DFT (r2SCAN) gives Bi3 Cu1 Na2 S8 Zr1 (C2/m) a volume of 23 Å³ per atom.
PET-OMat-S (machine-learned potential) gives FeRh2Ga (P4/mmm) a volume of 14 Å³ per atom.
r2SCAN+rVV10 predicts that Er1 Tl3 (Pm-3m) (remark: not the ground state) has a volume of 26 Å³ per atom. Measurements on Er1 Tl3 (Pm-3m) find a volume of 25.32 Å³/atom (diffraction).
PET-OMAD-S (machine-learned potential) predicts that Al1 As1 In2 P2 (P3m1) (+1.6% biaxial strain parallel to (0001)) has a volume of 25 Å³ per atom.